Q: What does DFT-r2SCAN give for LaHgPb [P63mc] (using the EuHgPb cell parameters)?
A: The calculated band gap is 0.00 eV.

Task: estimate the DFT-r2SCAN result for In3PAsSb [Pm] (uniaxial strain ∥ [100]: -3.6%).
Answer: photon energy at which the absorption coefficient reaches 10 μm⁻¹ 1.755 eV, optical reflectance for 589 nm light 37.99 %, refractive index at a wavelength of 589 nm 3.950, refractive index at a wavelength of 193 nm 1.070 and 193 nm extinction coefficient 2.360

Task: estimate the DFT-PBEsol result for Cu5In2 [Cccm] (using the Ag5In2 cell parameters) (remark: doubtful: a control may not isolate what it is meant to, or may not be quite as described).
Answer: near-Fermi-level density of states (DOS, window half-width ≈ 0.4 eV) 0.364 states/eV per atom

Q: What does DFT (LDA) give for CrCo4Ga3 [P4/mmm] (pressurized to 8 GPa)?
A: The calculated band gap is 0.00 eV.

Q: What does rMS-RPBEl give for TiTa4 [Fmmm]?
A: The near-Fermi-level density of states (DOS, window half-width ≈ 0.2 eV) is 1.526 states/eV per atom.

Q: What does EAM (force field) give for TaMo5W3 [Imm2]?
A: The volume per atom is 16.0 Å³ per atom.

Task: estimate the AM05 result for Pt4BSi [C2/m] (remark: doubtful: it includes the strain energy of another functional's geometry).
Answer: heat of formation -0.50 eV per atom

Q: What does AM05+U give for ScNiSb [F-43m] (on the lattice of LuNiSb)?
A: The bulk modulus B is 81 GPa.

Task: estimate the DFT-HSE06 result for Bi3O4Br [P4/mmm].
Answer: calculated band gap 2.08 eV

Q: What does DFT (LDA) give for PbSi5C3Ge3 [P3m1]?
A: The near-Fermi-level density of states (DOS, window half-width ≈ 0.4 eV) is 0.216 states/eV per atom.

Task: estimate the DFT (LDA) result for C4Te6 [P21/c].
Answer: electron effective mass 0.59 m0

Task: estimate the DFT-r2SCAN result for ordered Rb0.5K0.5HSO3 [P1] (uniaxial strain ∥ [001]: -1.5%).
Answer: electron effective mass 1.44 m0

Q: What does DFT-HSE06 give for MnNiS2O8 [P-3m1]?
A: The GH is 39.00 GPa, the aggregate Young's modulus Y (VRH) is 103.4 GPa, the C11 is 196.2 GPa, the C12 is 89.80 GPa, the C13 is 60.27 GPa and the C33 is 117.2 GPa.

Q: What does DFT-r2SCAN give for ordered Hf2In0.5Ga0.5 [C2/m]?
A: The volume per atom is 20.6 Å³ per atom.

Task: estimate the PET-MAD-S 1.6 (machine-learned potential) result for ordered MgSn0.5Si0.5As2 [I-42m].
Answer: C44 34.40 GPa, νH 0.292, longitudinal sound speed in the polycrystalline material 4.761 km s⁻¹, polycrystalline transverse sound velocity 2.581 km s⁻¹ and elastic Debye temperature θD 291.3 K

Q: What does DFT-r2SCAN give for In2PdHg2Cl8 [C2/m] (remark: doubtful)?
A: The electron effective mass is 1.98 m0.

Task: estimate the DFT-r2SCAN result for Tl2AsBi [I-42d].
Answer: volume per atom 35.6 Å³ per atom

Q: What does DFT-HSE06 give for Li2Ga2O3Te [C2]?
A: The calculated band gap is 2.95 eV.

Task: estimate the DFT-PBEsol result for Y8AsP3Sb4 [I4/mmm].
Answer: volume per atom 25.6 Å³ per atom

Q: What does r2SCAN+rVV10 give for ordered Pb2CdO2Br0.5Cl1.5 [P1] ((010) plane strained biaxially by -1.5%)?
A: The calculated direct band gap is 2.941 eV.

Q: What does DFT-PBEsol give for ZnSb2O6 [C2/m] (on the lattice of ZnV2O6)?
A: The electron effective mass is 0.21 m0.

Task: estimate the LAK result for Ca6Si2NF [Fm-3m].
Answer: harmonic mean of the directional hole effective masses 0.135 m0

Q: What does DFT-r2SCAN give for Ba2IrO4 [I4/mmm] (+1% biaxial strain in the (001) plane)?
A: The volume per atom is 15.6 Å³ per atom.

Q: What does PET-MAD-S 1.6 (machine-learned potential) give for In6P3AsSb2 [P3m1]?
A: The bulk modulus B is 55 GPa.

Q: What does DFT-PBEsol give for hcp Fe (uniaxial strain ∥ [1-100]: +3%)?
A: The volume per atom is 10.0 Å³ per atom.
Experiment gives unstrained Fe (Im-3m) a volume of 11.77 Å³/atom (300 K, diffraction).

Task: estimate the optPBE-vdW result for ZrFeCoGa [F-43m].
Answer: heat of formation -0.38 eV per atom

Task: estimate the MACE-MPA-0 (machine-learned potential) result for Ni3In2Bi [P6/mmm] (P6/mmm site ordering, fraction of unlike pairs = 33%).
Answer: GH 33.91 GPa, aggregate Young's modulus Y (VRH) 89.22 GPa, highest Γ-point phonon frequency of the simulation cell 212.5 cm-1, νH 0.316, longitudinal sound speed in the polycrystalline material 3.702 km s⁻¹ and polycrystalline transverse sound velocity 1.922 km s⁻¹

Q: What does PBEsol+D3 give for ordered Al0.8Ga0.2N [I-4]?
A: The harmonic mean of the directional hole effective masses is 0.642 m0.

Task: estimate the HSEsol result for Ca2HfSe4 [I4/mmm].
Answer: calculated direct band gap 0.930 eV

Q: What does rVV10 give for CBr4N2S3 [Pna21] (pressurized to 1 GPa)?
A: The volume per atom is 22.4 Å³ per atom.

Task: estimate the DFT-HSE06 result for CsTlCd2Sb2 [P-3m1].
Answer: calculated band gap 0.00 eV

Task: estimate the DFT-HSE06 result for YCuGeS3 [P21/m].
Answer: mean Ge-site bond distance (CN = 3) 2.452 Å